First-principles data

Calculations on trigonal ordered Cd0.5Hg0.5S (space group P3m1) (+1.2% biaxial strain in the (0001) plane) with GGA-PBEsol yield a mean atomic volume of 25 A^3/atom.

With r²SCAN+rVV10, we obtain for monoclinic Ca1 I6 K2 Mg1 (space group Pm) a hole effective mass (harmonic mean over directions) of 1.213 m_e.

With SevenNet-l3i5 (machine-learned potential), we obtain for tetragonal ordered Hf0.8Zr0.2 (space group I4/m) (remark: without LO-TO splitting) a highest optical phonon frequency at Γ of 110 1/cm.

Calculations on YTiSe (space group P4/nmm) with HSE (remark: without LO-TO splitting) yield a highest optical phonon frequency at Γ of 269 1/cm.

Calculations on tetragonal O2 Ru1 (space group P42/mnm) (-1.5% biaxial strain in the (001) plane) with r²SCAN+SOC yield a mean atomic volume of 10 A^3/atom. Measurements on unstrained O2 Ru1 (P42/mnm) find a volume of 10.45 Å³/atom (diffraction).

Calculations on orthorhombic Ag3 In3 Ti2 Zn3 Zr1 (space group Cmm2) with HSE yield a calculated band gap of 0.0 eV.

Calculations on tetragonal Hf3 Mo2 Pd1 (space group P4/mmm) with r²SCAN yield a mass per unit volume of 12.73 g/cc, a ⟨dNN⟩ of 2.844 Å, an a-axis length of 3.329 Å, a unit-cell parameter c of 9.811 Å and a mean bond length between the Hf site and its 14 nearest neighbours of 3.056 Å.

With GGA-PBEsol, we obtain for trigonal C1 Ge8 Si3 (space group P3m1) an average DOS within approximately ±0.4 eV of the Fermi level of 0.122 states/eV per atom, a Voigt–Reuss–Hill shear modulus of 47.50 GPa, a VRH-averaged elastic modulus E of 119.2 GPa, an elastic stiffness c11 of 140.8 GPa, an elastic stiffness c12 of 57.64 GPa and an elastic stiffness c13 of 33.56 GPa.

With PET-MAD-S 1.6 (machine-learned potential), we obtain for Li2In2Se3Te (space group C2) an incompressibility of 31 GPa.

With HSEsol, we obtain for orthorhombic Ba1 S3 Sr2 (space group Immm) a calculated min. direct gap of 3.305 eV, a hole effective mass (harmonic mean over directions) of 0.521 m_e, a Voigt–Reuss–Hill shear modulus of 32.16 GPa, a VRH-averaged elastic modulus E of 80.01 GPa, an isotropic Poisson ratio (VRH) of 0.244 and a vL (polycrystal) of 4.886 km s⁻¹.

Calculations on tetragonal Fe1 Ni4 (space group I4/m) with HSE (remark: doubtful; without LO-TO splitting) yield a highest optical phonon frequency at Γ of 273 1/cm.

With r²SCAN, we obtain for Mg2PtAg (space group Fm-3m) an average DOS within approximately ±0.2 eV of the Fermi level of 0.297 states/eV per atom, a mean magnitude of the group velocity on the Fermi surface of 11.10 10⁵ m/s, a ħω_p (directional average) of 7.768 eV and a ρ0λ averaged over transport directions of 9.367 10⁻¹⁶ Ω m².

Calculations on orthorhombic Au1 Pt1 Y2 (space group Amm2) with r²SCAN yield a ΔEf of -1.2 eV/atom.

Calculations on CSe (space group Pnma) with rVV10 (remark: without LO-TO splitting) yield a highest optical phonon frequency at Γ of 994 1/cm.

Calculations on AlB4N5 (space group R3m) (at 10 GPa) with GFN1-xTB (tight binding) yield a mean atomic volume of 7 A^3/atom.

Calculations on monoclinic ordered Sn0.2Si0.2Ge0.6 (space group C2/m) with PET-OMAD-S (machine-learned potential) yield a ΔEf of 0.0 eV/atom.